foordite SnNb2O6: calculated and measured properties

Band gap
- calculated, GW (G0W0 from r2SCAN): 3.07 eV
- calculated, hybrid DFT (HSE06): 2.50 eV
- calculated, r2SCAN+D4: 1.91 eV
- calculated, LAK: 2.21 eV
- calculated, PBE0: 3.20 eV
- calculated, DD-RSH-CAM with spin-orbit coupling: 2.82 eV
- calculated, DFT-LDA: 1.69 eV
- calculated, r2SCAN0, on the r2SCAN structure: 3.37 eV
- calculated, HISS, on the r2SCAN structure: 2.81 eV
- calculated, r2SCAN0: 3.37 eV
- calculated, DFT (PBE): 1.91 eV
- calculated, GW (G0W0 from HSE06): 3.36 eV
- calculated, mTASK, on the r2SCAN structure: 2.41 eV
- calculated, DFT (r2SCAN): 1.93 eV
- measured: 2.3 eV
- measured: 2.33 eV (optical gap, roughly, with about 2.45 eV in most powders from a flux, at an unstated temperature, by diffuse reflectance)
- measured: 2.4 eV

Volume
- calculated, r2SCAN0: 12.77 Å³/atom
- calculated, DFT (r2SCAN): 13.03 Å³/atom
- calculated, SCAN: 12.98 Å³/atom
- calculated, r2SCAN+D3(BJ): 12.87 Å³/atom
- calculated, PBE0: 12.97 Å³/atom
- calculated, B3LYP: 13.47 Å³/atom
- calculated, HISS+SOC: 12.77 Å³/atom
- calculated, hybrid DFT (HSE06): 12.98 Å³/atom
- calculated, SevenNet-0 (machine-learned potential): 13.66 Å³/atom
- calculated, DFT (PBE): 13.45 Å³/atom
- calculated, LAK: 13.45 Å³/atom
- calculated, DFT-LDA: 12.5 Å³/atom
- calculated, DFT (PBEsol): 12.88 Å³/atom
- calculated, AM05: 13.01 Å³/atom
- measured: 12.87 Å³/atom (diffraction)